Calculated properties

CaMg [Pm$\bar{3}$m, cubic] / r²SCAN+rVV10 / volume: 31.1 Å³/atom
AlGaInSb$_{4}$Y [Pm, monoclinic] / r²SCAN / lowest optical phonon at the zone centre (negative if imaginary): 22.57 cm⁻¹
InAl3As4 [Pmm2] / r²SCAN (remark: without LO-TO splitting) / highest zone-center phonon: 378 cm-1
Ca$_{2}$SrTe$_{3}$ [P$\bar{3}$m1, trigonal] / GGA-PBEsol / elastic Debye temperature: 234.3 K
ordered Hf$_{1.5}$Zr$_{0.5}$Sn [P$\bar{4}$m2, tetragonal], -1.5% biaxial strain in (001), no Poisson relaxation / PET-OMat-S (machine-learned potential) (remark: without LO-TO splitting) / highest zone-center phonon: 223 cm-1
ordered CsNa$_{0.5}$Li$_{0.5}$Te$_{0.25}$Se$_{0.75}$ [Fmm2, orthorhombic], at 6 GPa / HSE / lattice constant a: 9.258 Å / lattice constant b: 9.280 Å / lattice constant c: 15.26 Å / density: 4.844 g/cm³ / mean distance to the nearest neighbour: 2.953 Å / shortest distance from Se to its first shell of neighbours: 2.687 Å
KNaTeBr6 [P312], +1% uniaxial strain along [11-20] / MS2 / calculated band gap: 2.74 eV
body-centered cubic gold / r²SCAN / density: 18.55 g/cm³ / mean distance to the nearest neighbour: 2.840 Å / lattice constant a: 3.279 Å / mean distance from Au to its 8 nearest neighbours: 2.840 Å [measured: Au (fcc, Fm-3m): density 19.31 g/cm³]
Cu$_{2}$NbTi$_{3}$ [P4/mmm, tetragonal], cell parameters taken from Ti$_{3}$NbPd$_{2}$ / optB86b-vdW / calculated band gap: 0.00 eV
Bi$_{2}$CdEu$_{2}$ [Cmc2$_{1}$, orthorhombic] / HSE (remark: doubtful: it relaxed to a cell whose proportions differ from the given one's by over 8%) / magnetic moment: 2.80 μB/atom
RuB (ruthenium monoboride) [Immm, orthorhombic] / r²SCAN / formation energy: -0.35 eV/atom
Br$_{6}$CdIrRb [P312, trigonal] / GGA-PBEsol / elastic constant C44: 5.51 GPa / highest zone-centre vibration of the computed cell: 227.8 cm⁻¹ / Poisson's ratio (Hill average): 0.323 / longitudinal speed of sound in a polycrystal: 2.229 km/s / transverse speed of sound in a polycrystal: 1.141 km/s / elastic Debye temperature: 117.4 K
Al3AsSb2 [P63mc] / GGA-PBEsol / elastic constant C13: 29.72 GPa / elastic constant C33: 120.8 GPa / elastic constant C44: 24.47 GPa / Poisson's ratio (Hill average): 0.277 / Vickers hardness (empirical estimate): 4.598 GPa / longitudinal speed of sound in a polycrystal: 4.906 km/s
PtSe$_{2}$Te$_{2}$Zr [P3m1, trigonal], under uniaxial strain of +1.5% in the [11$\bar{2}$0] direction, other dimensions fixed / r²SCAN+D3(BJ) / density of states within about 0.2 eV of the Fermi level: 0.167 states/eV per atom / energy relative to the unstrained cell: 2.082 meV/atom / uniaxial stress, positive in tension: 1.757 GPa
AgLiSe$_{6}$Ta$_{2}$ [R3, rhombohedral] / GGA-PBEsol / hole mass (harmonic mean over directions): 0.497 m_e / shear modulus (Hill average): 18.39 GPa / Young's modulus (Hill average): 50.15 GPa / elastic constant C11: 89.71 GPa / elastic constant C12: 46.40 GPa
AlCuRh$_{2}$ [P4/mmm, tetragonal] / RPA@r²SCAN / formation energy: -0.52 eV/atom
WP4 [C2/m] / HSE / calculated band gap: 0.00 eV
Zn2Cu2LaB [P4/mmm] / WC / density of states within about 0.2 eV of the Fermi level: 0.585 states/eV per atom
ordered Mg$_{0.25}$Cd$_{0.5}$Hg$_{0.25}$Te [I$\bar{4}$2m, tetragonal] / r²SCAN / lowest optical phonon at the zone centre (negative if imaginary): 29.59 cm⁻¹ / mean lattice thermal conductivity at 300 K: 1.774 W/(m K) / lattice thermal conductivity across the c axis at 300 K: 1.819 W/(m K) / lattice thermal conductivity along the c axis at 300 K: 1.685 W/(m K) / mean lattice thermal conductivity at 300 K with a single isotope of each element: 1.784 W/(m K)
GeSe (germanium selenide) [P3m1, trigonal] / DFT-LDA (remark: without LO-TO splitting) / highest zone-center phonon: 249 cm-1 [measured: GeSe (gamma, hexagonal layered, P63mc): highest zone-centre phonon 269 cm⁻¹ (Raman spectroscopy)]
CuGa$_{2}$NaO$_{4}$ [P$\bar{6}$m2, hexagonal] / HSE (remark: doubtful) / calculated smallest direct gap: 2.130 eV
O$_{5}$TaV [P$\bar{1}$, triclinic] / HSE12s / calculated band gap: 3.32 eV
CsF$_{3}$Nb [Pm$\bar{3}$m, cubic] / HSE / formation energy: -2.07 eV/atom
HSn [P$\bar{3}$m1, trigonal] / HSE / calculated band gap: 0.74 eV
Co$_{2}$MnSc$_{2}$Sn [P$\bar{3}$m1, trigonal] / r²SCAN / calculated band gap: 0.00 eV
O$_{6}$PdPt$_{2}$Rh$_{3}$ [C2/m, monoclinic] / MACE-MPA-0 (machine-learned potential) / shear modulus (Hill average): 38.40 GPa / Young's modulus (Hill average): 106.0 GPa / highest zone-centre vibration of the computed cell: 529.3 cm⁻¹ / energy of mixing from RhPdO2 and RhPtO2 in the R-3m structure: 16.90 meV/atom / Poisson's ratio (Hill average): 0.380 / longitudinal speed of sound in a polycrystal: 4.450 km/s
Al$_{2}$BiGa$_{2}$P$_{3}$ [P3m1, trigonal] / GFN1-xTB (tight binding) / volume: 25.1 Å³/atom
L12 AuPd$_{3}$ [Pm$\bar{3}$m, cubic] / r²SCAN / lowest optical phonon at the zone centre (negative if imaginary): 121.6 cm⁻¹
ordered Ba$_{0.5}$Ca$_{0.5}$N$_{2}$ [C2, monoclinic] / r²SCAN / lowest optical phonon at the zone centre (negative if imaginary): 123.2 cm⁻¹
CGeSn$_{8}$ [R3m, rhombohedral] / MACE-MPA-0 (machine-learned potential) / volume: 30.3 Å³/atom
Ga$_{7}$NP$_{6}$ [I$\bar{4}$m2, tetragonal] / r²SCAN / density: 4.348 g/cm³ / mean distance to the nearest neighbour: 2.288 Å / lattice constant a: 3.771 Å / lattice constant c: 36.96 Å / mean distance from the P site to its 4 nearest neighbours: 2.338 Å
AuC$_{2}$Rb [P4/mmm, tetragonal], cell parameters taken from KAuC$_{2}$ / DFT-LDA / calculated band gap: 1.50 eV